Simulation summary

Within DFT-LDA, a (112̄0) slab of hexagonal Ba₂Li₂PSb (space group P6̄m2, #187) (film thickness 9.4 Å) is found to have a calculated E_gap of 0.73 eV.

Within GGA-PBEsol, tetragonal NiPd₂Sc (space group P4/mmm, #123) is found to have a C13 of 133.9 GPa, a C33 of 233.0 GPa, a C44 of 93.45 GPa, a maximum local spin moment of 0.253 Bohr magnetons and an isotropic Poisson ratio (VRH) of 0.305.

Within r2SCAN meta-GGA, a (110) slab of cubic NpTe (space group Fm3̄m, #225) (film thickness 4.3 Å) is found to have a density of states within about 0.2 eV of the Fermi energy of 1.022 states/eV per atom, a spin polarization ratio near the Fermi energy of 99.35 % and a maximum local spin moment of 4.396 Bohr magnetons.

monoclinic VO₃ (space group C2/m, #12) was studied in HSE12s (remark: doubtful: a hybrid seldom loses a moment, so this one has probably kept a false state from its start), where its calculated maximum bandgap in the neighbourhood of the Fermi energy equals 2.075 eV, its calculated energy gap between occupied and unoccupied states equals 2.075 eV and its maximum local spin moment equals 0.002 Bohr magnetons.

L12 Pd₃Fe was studied in r2SCAN meta-GGA, where its density of states within about 0.4 eV of the Fermi energy equals 0.764 states/eV per atom, its spin polarization ratio near the Fermi energy equals -45.72 % and its maximum local spin moment equals 3.510 Bohr magnetons. As measured, it has an ordered moment of 2.73 μB (ordered AuCu3 type, for Fe).

Within HSE06 hybrid DFT, a (001) slab of monoclinic Al₃Ga₂Zr (space group C2/c, #15) (film thickness 11.7 Å) is found to have a calculated E_gap of 0.00 eV.

Within HSE06 hybrid DFT, the (11-20) surface of Cd2ZnSSe2 (space group P3m1) (8.3 Å film) is found to have a conduction band minimum below the vacuum level of 3.87 eV.

Within r2SCAN+rVV10, the V_I× defect (site 1 of 3) in rhombohedral AgNa₄I₅ (space group R3̄m, #166) (30-atom cell, μ_i = μ_i(pure element)) (remark: doubtful: it includes the strain energy of another functional's geometry) is found to have a formation energy of 4.23 eV.

The (110) surface of MnAl4 (space group I4/m) (4.4 Å film) was studied in GGA-PBEsol, where its density of states within about 0.2 eV of the Fermi energy equals 0.501 states/eV per atom, its spin polarization ratio near the Fermi energy equals -11.68 % and its maximum local spin moment equals 2.232 Bohr magnetons.

The V_Be× defect (site 1 of 2) in rhombohedral CdBeMg₂S₄ (space group R3m, #160) (64-atom cell, μ_i = μ_i(pure element)) was studied in PET-OMat-S (machine-learned potential), where its formation energy equals 3.38 eV.

The (11-20) surface of SrAl (space group R-3m) (11.2 Å film) was studied in GGA-PBEsol, where its surface energy equals 0.73 J m-2.

Within BEEF-vdW, the Ag_Cu defect in orthorhombic CuMgO₂ (space group Cmme, #67) (1 out of 8) (remark: doubtful: it includes the strain energy of another functional's geometry) is found to have a ΔE_sub of 1.40 eV.

The (11-20) surface of RbLi2InCl6 (space group R-3) (9.6 Å film) was studied in GGA-PBEsol, where its IP equals 7.32 eV.

Within OFR2, the (0001) surface of AuAg (space group P-3m1) (9.5 Å film) is found to have a density of states within about 0.2 eV of the Fermi energy of 0.280 states/eV per atom.

The Ag_Cu defect in tetragonal AlCuAu₂Te₄ (space group I4̄2m, #121) (1 out of 4) was studied in r2SCAN meta-GGA, where its density of states within about 0.4 eV of the Fermi energy equals 0.499 states/eV per atom.

Within r2SCAN meta-GGA, the Zr_Nb defect in half-Heusler CoNbGe (1 out of 8) is found to have a length of lattice vector a of 5.692 Å, a doped-site bond distance d_avg, averaged over the 4 nearest neighbours of 2.523 Å and a relative change in mean atomic volume of 1.151 %.